Simulation summary

* hexagonal boron nitride, -3.6% uniaxial strain parallel to [1-100]: rev-vdW-DF2 (remark: doubtful) hole mass (harmonic mean over directions) 1.335 m_e
* orthorhombic Al5 Cr6 Mn1 (Cmmm): PBEsol (remark: doubtful) formation energy 0.05 eV/atom
* RuCu4Ag4 (I4/mmm): r2SCAN volume 14.5 Å³/atom
* rhombohedral Al2 La1 Lu1 O6 (R32): PBEsol hole mass (harmonic mean over directions) 0.943 m_e
* orthorhombic Pb1 S4 Te1 Zn4 (Imm2): PBEsol computed band gap 0.44 eV
* trigonal C1 Mo10 Si6 (P-31m): PBEsol density of states within about 0.4 eV of the Fermi level 0.777 states/eV per atom
* trigonal As2 Sc3 Se1 (P-3m1): MS1 volume 20.8 Å³/atom
* monoclinic Cr1 Hf1 Na1 Te4 (Cm), AFM, alternating (001) planes: HISS largest spin moment on one atom 3.538 μB
* Mg1 S1 Se1 Sn1, ultrathin sheet, biaxial strain ε∥ = +1.5%: HSE06 (remark: doubtful) ionization energy 6.20 eV
* triclinic Nb3 Ta10 (P-1), pressurized to 3 GPa: r2SCAN volume 17.8 Å³/atom
* rhombohedral S3 Se3 Ti1 Zr2 (R3), +0.5% uniaxial strain parallel to [11-20]: HSE06+D3 computed band gap 0.95 eV
* Mg2Zn2Se3Te (P3m1): PBEsol (remark: doubtful) mean electronic relative permittivity 6.425, long-wavelength refractive index (mean over directions) 2.535
* tetragonal Br2 Fe2 O4 Sr3 (I4/mmm), lattice fixed to that of Sr3Fe2O4Cl2: r2SCAN density of states within about 0.4 eV of the Fermi level 0.207 states/eV per atom, spin polarisation near the Fermi level -64.55 %, shear modulus (Hill average) 51.49 GPa, Young's modulus (Hill average) 130.4 GPa, elastic constant C11 173.8 GPa, elastic constant C12 111.7 GPa
* tetragonal Al4 Cu5 (I4/mmm), -2% uniaxial strain parallel to [100]: r2SCAN density of states within about 0.2 eV of the Fermi level 0.287 states/eV per atom, energy relative to the unstrained cell 2.058 meV/atom, uniaxial stress, positive in tension -2.892 GPa
* Ba2Bi2O5 (P21/c), +1.5% uniaxial strain along [010]: PBEsol hole mass (harmonic mean over directions) 1.359 m_e, energy relative to the unstrained cell 0.961 meV/atom, uniaxial stress, positive in tension 1.102 GPa
* monoclinic Hf3 S2 Se1 Ta1 Te5 (Pm), (010) biaxial strain, ε = +1.5%: rVV10 density of states within about 0.4 eV of the Fermi level 0.411 states/eV per atom, energy relative to the unstrained cell 2.553 meV/atom, mean in-plane stress, positive in tension 0.949 GPa
* tetragonal Fe1 Ga1 Ni2 (P4/mmm): PBEsol volume 11.3 Å³/atom
* orthorhombic Fe1 Ge1 Mn1 (Pmmn), (001) biaxial strain, ε = +1.6%: PBEsol+DMFT largest lasting moment of a d shell in the paramagnet 2.833 μB, largest instantaneous moment of a d shell 3.163 μB
* rhombohedral B2 O6 Pb1 Zr1 (R-3), pressurized to 4 GPa: rMGGAC computed smallest direct gap 4.635 eV
* FeMoSe4 (P2/c): r2SCAN formation energy -0.28 eV/atom
* La2VAlO6 (P4/mmm): r2SCAN volume 11.4 Å³/atom
* orthorhombic Co1 Ta1 (Pmma), lattice fixed to that of TaIr: PBEsol density of states within about 0.4 eV of the Fermi level 1.153 states/eV per atom
* PbCdSe2 (I-42d): HSE06 computed band gap 1.91 eV
* orthorhombic Cr1 Rh3 (Pmmn): PBEsol+DMFT largest lasting moment of a d shell in the paramagnet 0.604 μB, largest instantaneous moment of a d shell 2.245 μB, mass enhancement of the quasiparticles 1.349
* orthorhombic As1 Ba2 Bi1 Li2 (Ama2): HSE06 computed band gap 1.20 eV
* triclinic C14H20MnN2S10 (P-1): PBEsol+DMFT computed band gap 1.94 eV
* hexagonal tungsten diselenide (WSe2) (P-6m2), (0001) biaxial strain, ε = +3%: r²SCAN+D3(BJ) volume 22.2 Å³/atom; vs lab value: unstrained WSe2 (P63/mmc): volume 20.26 Å³/atom (diffraction)
* tetragonal Pr1 Rh1 Si1 (P4/nmm), lattice fixed to that of PrCoSi: PBEsol density of states within about 0.2 eV of the Fermi level 2.393 states/eV per atom, spin polarisation near the Fermi level 86.99 %, largest spin moment on one atom 1.927 μB
* rhombohedral hexalithium uranate (Li6UO6) (R-3m), under biaxial strain of +3% in the (0001) plane, other dimensions fixed: PET-MAD-S 1.6 (machine-learned potential) energy relative to the unstrained cell 12.27 meV/atom, mean in-plane stress, positive in tension 5.429 GPa
* rhombohedral Pd6 Se1 (R-3m): mBEEF volume 15.0 Å³/atom
* beta-silicon nitride: HSE06@PBE computed band gap 5.78 eV; vs lab value: Si3N4 (amorphous): band gap 5.0 eV (stoichiometric)
* orthorhombic Ni1 Ta3 (Cmmm), pressurized to 8 GPa: LDA computed band gap 0.00 eV